Computed values

With SCAN, we obtain for Li2AuSn (F-43m) (at 1.5 GPa) a volume of 16.0 Å3/atom. In experiments on Li2AuSn (F-43m) at ambient pressure, the volume is 16.68 Å³/atom (diffraction). Calculations on AuCoCu (P3m1, No. 156) (pressurized to 7.5 GPa) with PBEsol yield a volume of 12.8 Å3/atom. With MACE-MPA-0+D3(BJ) (machine-learned potential), we obtain for B-niobium pentoxide (C2/c, No. 15) a volume of 12.5 Å3/atom. In the lab, it shows a volume of 11.91 Å³/atom (diffraction). Calculations on InN4Sc3 (I4/mmm, No. 139) (ε_biax = -1% in the (001) plane) with PBEsol yield a volume of 11.4 Å3/atom. With r2SCAN, we obtain for α-tungsten trioxide (P4/nmm, No. 129) (ε_biax = -1.5% in the (100) plane) a volume of 13.7 Å3/atom. When unstrained WO3 (P4/nmm) is measured, the volume is 13.83 Å³/atom (diffraction). With PET-OMat-S (machine-learned potential), we obtain for O4SiSn (P21/c, No. 14) a volume of 9.4 Å3/atom. With MS2, we obtain for B2 ZrRu (Pm-3m) (at 20 GPa) a volume of 15.7 Å3/atom. In experiments on ZrRu (Pm-3m) at ambient pressure, the volume is 17.21 Å³/atom (diffraction). Calculations on indium oxide (R3m, No. 160) with PBE yield a volume of 13.9 Å3/atom. When In2O3 (R-3c) is measured, the volume is 12.61 Å³/atom (diffraction).